First-principles data

Ca3S4Zn (P-43m); r2SCAN, from the elastic constants; longitudinal sound speed of a polycrystal 5.08 km/s; shear sound speed of a polycrystal 1.98 km/s; Debye temperature from the elastic constants 218 K
monoclinic aluminium niobate; r2SCAN, from the elastic constants; longitudinal sound speed of a polycrystal 8.36 km/s; shear sound speed of a polycrystal 4.36 km/s; Debye temperature from the elastic constants 634 K
ordered Sc0.5Ga0.5N (Pna2_1); r2SCAN, from the elastic constants; longitudinal sound speed of a polycrystal 7.25 km/s; shear sound speed of a polycrystal 3.59 km/s; Debye temperature from the elastic constants 511 K
Hg2Se3Zn (Imm2); r2SCAN+rVV10, from the elastic constants; longitudinal sound speed of a polycrystal 3.30 km/s; shear sound speed of a polycrystal 1.51 km/s; Debye temperature from the elastic constants 168 K
titanium orthosilicate (Cmmm); r2SCAN, from the elastic constants; longitudinal sound speed of a polycrystal 10.65 km/s; shear sound speed of a polycrystal 6.15 km/s; Debye temperature from the elastic constants 951 K
Mg2ZnTe3 (Cc); r2SCAN+rVV10, from the elastic constants; longitudinal sound speed of a polycrystal 3.83 km/s; shear sound speed of a polycrystal 1.92 km/s; Debye temperature from the elastic constants 200 K
AgMnO2 (C2/m); r2SCAN+U, from the elastic constants; longitudinal sound speed of a polycrystal 5.14 km/s; shear sound speed of a polycrystal 2.37 km/s; Debye temperature from the elastic constants 311 K
Al2AsBi (I-42d); r2SCAN+D3, from the elastic constants; longitudinal sound speed of a polycrystal 4.51 km/s; shear sound speed of a polycrystal 2.57 km/s; Debye temperature from the elastic constants 283 K
BaPdS2 (Cmcm); r2SCAN, from the elastic constants; longitudinal sound speed of a polycrystal 3.77 km/s; shear sound speed of a polycrystal 1.96 km/s; Debye temperature from the elastic constants 217 K
LiO2Ta (P6_3/mmc); r2SCAN, from the elastic constants; longitudinal sound speed of a polycrystal 5.89 km/s; shear sound speed of a polycrystal 3.51 km/s; Debye temperature from the elastic constants 528 K
ordered AgIn0.5Ga0.5TeSe (C2); r2SCAN+rVV10, from the elastic constants; longitudinal sound speed of a polycrystal 3.43 km/s; shear sound speed of a polycrystal 1.56 km/s; Debye temperature from the elastic constants 169 K
manganese(II) iodate (P2_1); r2SCAN+U, from the elastic constants; longitudinal sound speed of a polycrystal 3.41 km/s; shear sound speed of a polycrystal 1.98 km/s; Debye temperature from the elastic constants 252 K
CsTe3YZn (Cmcm); r2SCAN, from the elastic constants; longitudinal sound speed of a polycrystal 2.70 km/s; shear sound speed of a polycrystal 1.57 km/s; Debye temperature from the elastic constants 150 K
Zn2GeO4 (R-3); r2SCAN, from the elastic constants; longitudinal sound speed of a polycrystal 5.83 km/s; shear sound speed of a polycrystal 2.50 km/s; Debye temperature from the elastic constants 349 K
IPZn2 (I-42d); r2SCAN, from the elastic constants; longitudinal sound speed of a polycrystal 3.92 km/s; shear sound speed of a polycrystal 2.11 km/s; Debye temperature from the elastic constants 236 K
In2O6SnZn (Ibca); r2SCAN, from the elastic constants; longitudinal sound speed of a polycrystal 6.09 km/s; shear sound speed of a polycrystal 3.09 km/s; Debye temperature from the elastic constants 446 K
Sr2CuTeO6 (I4/m); r2SCAN+U, from the elastic constants; longitudinal sound speed of a polycrystal 5.83 km/s; shear sound speed of a polycrystal 3.01 km/s; Debye temperature from the elastic constants 427 K; vs experiment: Debye temperature 381 K (polycrystal, calorimetric, T^3 term of the heat capacity below 10 K)
indium monosulfide (Pnnm); r2SCAN, from the elastic constants; longitudinal sound speed of a polycrystal 3.30 km/s; shear sound speed of a polycrystal 1.99 km/s; Debye temperature from the elastic constants 213 K
lithium scandium bromide (C2); r2SCAN, from the elastic constants; longitudinal sound speed of a polycrystal 2.94 km/s; shear sound speed of a polycrystal 1.72 km/s; Debye temperature from the elastic constants 190 K
FeB-type hafnium monosilicide; r2SCAN, from the elastic constants; longitudinal sound speed of a polycrystal 5.45 km/s; shear sound speed of a polycrystal 3.20 km/s; Debye temperature from the elastic constants 409 K
Al3As2CuSe2 (P-4m2); r2SCAN, from the elastic constants; longitudinal sound speed of a polycrystal 5.40 km/s; shear sound speed of a polycrystal 2.96 km/s; Debye temperature from the elastic constants 346 K
Hf3Lu4O12 (P-1); r2SCAN, from the elastic constants; longitudinal sound speed of a polycrystal 5.49 km/s; shear sound speed of a polycrystal 2.96 km/s; Debye temperature from the elastic constants 421 K
GaK3O3 (C2/m); r2SCAN, from the elastic constants; longitudinal sound speed of a polycrystal 4.66 km/s; shear sound speed of a polycrystal 2.41 km/s; Debye temperature from the elastic constants 301 K
magnesium pyrosulfate (P-1); r2SCAN, from the elastic constants; longitudinal sound speed of a polycrystal 5.17 km/s; shear sound speed of a polycrystal 2.94 km/s; Debye temperature from the elastic constants 403 K